P (Cmce): calculated and measured properties

Volume. Calculations give 19.48 Å³/atom with PBE+D3, 20.13 Å³/atom with optB88-vdW, 17.67 Å³/atom with PBE+D4, 17.01 Å³/atom with PBEsol+D3, 19 Å³/atom with optB86b-vdW, 19.39 Å³/atom with r²SCAN+D3(BJ), 17.64 Å³/atom with PBE+D3(BJ) and 17.31 Å³/atom with DFT-LDA. In the lab it is 19.03 Å³/atom (293 K, diffraction).

Highest zone-center phonon (calculated without LO-TO splitting). Calculations give 456.1 cm⁻¹ with DFT-LDA, 455.9 cm⁻¹ with optB86b-vdW, 463.1 cm⁻¹ with PBE+D4 and 461.6 cm⁻¹ with PBE+D3(BJ). Measurements give 467 cm⁻¹ (orthorhombic A17 black phosphorus, Raman).

Band gap. Calculations give 0.00 eV with PBEsol+D3(BJ), 0.00 eV with PBE+D3, 0.00 eV with SCAN, 0.00 eV with optB88-vdW, 0.00 eV with PBE+D3(BJ), 0.00 eV with optB86b-vdW, 0.00 eV with DFT-LDA, 0.00 eV with TPSS, 0.00 eV with RPBE, 0.00 eV with PBEsol+D3, 0.00 eV with PBE+D4, 0.00 eV with r²SCAN+D3(BJ) and 0.00 eV with rSCAN. In the lab it is 0.33 eV (black phosphorus (orthorhombic), 4.4 K, scanning tunneling spectroscopy), 0.3 eV (orthorhombic layered black phosphorus, electrical measurements) and 0.36 eV (black phosphorus, powder, microwave conductivity).

Density. Calculations give 2.916 g/cm³ with PBE+D3(BJ). Experiment gives 2.62 g/cm³ (black, 298 K).